revTPSS predicts that PdGa [P213, No. 198] has a volume per atom of 14.5 A^3/atom. Experimentally, it has a volume of 14.68 Å³/atom (295 K, diffraction).
r²SCAN predicts that SrTe3O8 [P42/m, No. 84] has a volume per atom of 13.3 A^3/atom. As measured, it has a volume of 13.15 Å³/atom (295 K, diffraction).
r²SCAN gives langasite-type BTGS a D_calc of 5.47 g cm⁻³, an energy above the convex hull of competing phases of -23 meV per atom and a cohesion energy of 6.00 eV atom⁻¹.
r²SCAN predicts that Ga2Ge2Se5 [Pna21] has a magnetization M of 0.00 μB per atom.
r²SCAN predicts that Zr2SiSb3 [P-4m2, No. 115] has a hyperbolic bandwidth of 0.00 eV, a CIELAB chroma of 4, a CIELAB L* of 80, an a* of -3, a b* (yellowness/blueness) of 3 and a lowest principal plasma energy of 1.75 eV.
HSE06 predicts that CuCdAlTe3 [C222, No. 21] has a calculated band gap of 1.73 eV.
HSE06 predicts that Cu2CdSiSe4 [Pmn21, No. 31] has a calculated band gap of 1.57 eV.
r²SCAN predicts that NaSmTe2 [R-3m, No. 166] has a D_calc of 5.42 g cm⁻³ and an energy above the convex hull of competing phases of -104 meV per atom.
r²SCAN predicts that Sr2PdGa3 [P6/mmm, No. 191] has a K0 of 49 GPa.
r²SCAN's bands fitted to HSE06's (with spin-orbit coupling) predicts that perovskite BiRhO3 has an electronic band gap used (HSE06 hybrid functional, spin-orbit effects included) of 1.65 eV.
r²SCAN predicts that HfNiSi [Pnma, No. 62] has an enthalpy of formation of -0.92 eV atom⁻¹.
r²SCAN gives SnS2 [P42/mnm] a volume per atom of 23.5 A^3/atom.
r²SCAN gives the (11-21) surface plane of Zr3N [P6322, No. 182] a γ_surf of 1.91 J/m^2.
evGW0 from r²SCAN gives BeTe [F-43m] an Eg^dir (evGW₀) of 5.18 eV. Measurements on BeTe (F-43m) find a smallest direct gap of 4.1 eV (298 K).
r²SCAN+D4 predicts that the (0001) surface of Bi10Se3 [R-3m] has a γ_surf of 0.22 J/m^2.
r²SCAN predicts that Zr3B4 [Immm, No. 71] has an enthalpy of formation of -0.88 eV atom⁻¹.
an independent-particle absorption spectrum (r²SCAN, shifted to HSE06's gap) predicts that YSc3O6 [P21/m, No. 11] has a calculated optical absorption edge minus bandgap of 0.76 eV.
r²SCAN+D4 predicts that Y4N3 [R-3m, No. 166] has a volume per atom of 17.2 A^3/atom.
r²SCAN predicts that the (11-20) surface plane of Sc6MnBi2 [P-62m, No. 189] has a γ_surf of 1.03 J/m^2.
r²SCAN gives the (101) surface plane of Na2Er2B2SeO10 [P21/c, No. 14] a γ_surf of 1.00 J/m^2.
r²SCAN+rVV10 predicts that Cs2GeSe3 [C2/m] has a volume per atom of 37.0 A^3/atom.
r²SCAN gives kotulskite (palladium monotelluride) [P63/mmc, No. 194] an enthalpy of formation of -0.35 eV atom⁻¹. As measured, it has a formation enthalpy of -9 kcal/mol (298 K).
r²SCANh predicts that InAsTe3 [P21/m, No. 11] has a magnetization M of 0.00 μB per atom.
HSE06 predicts that Rb2PdP2 [Cmcm] has a BTE-calculated κ_latt in the direction of easiest heat flow at 300 K (DFT-HSE06) of 1.22 W/mK.
r²SCAN predicts that hexagonal magnesium boron nitride has an enthalpy of formation of -1.04 eV atom⁻¹.
r²SCAN+rVV10 predicts that AgSn4Se5 [I4/m, No. 87] has an enthalpy of formation of -0.39 eV atom⁻¹.
HSE06 gives open-framework Si (Si24) [Cmcm] a HSE06 conduction-band complexity factor of 8.2, a smallest principal electron effective mass (HSE06) of 0.13 m_e, a maximum eigenvalue of the electron effective mass tensor at the HSE06 level of 3.20 m_e, a HSE06 minimum direct CB1–CB2 splitting near the CBM of 0.00 eV, an assured HSE06 conduction-band complexity factor of 8.2 and an assured electron density-of-states effective mass (HSE06) of 1.29 m_e.
r²SCAN gives GdMoB4 [Pbam, No. 55] a calculated band gap of 0.30 eV.
r²SCAN+rVV10 predicts that the (110) surface plane of Tl2Cu2SnTe4 [Ibam, No. 72] has a work function of 4.68 eV.
r²SCAN+rVV10 predicts that LiInGe2O6 [C2/c, No. 15] has a volume per atom of 12.0 A^3/atom.
PBE0, of the electrons alone, at long wavelengths gives Ba2HfO4 [I4/mmm, No. 139] a n_max − n_min of 0.023 and a refr. index of 1.964.
r²SCAN gives Hf2N2S [Immm, No. 71] an enthalpy of formation of -1.95 eV atom⁻¹.